Gd2Zr2O7 (Fd-3m): calculated and measured properties

Debye temperature
- calculated, r2SCAN: 520 K
- experiment: 513.3 K (from elastic constants, ultrasonic pulse-echo)
- experiment: 513 K

Poisson's ratio
- calculated, r2SCAN: 0.27
- experiment: 0.276 (powder)
- experiment: 0.274 (ultrasonic pulse-echo)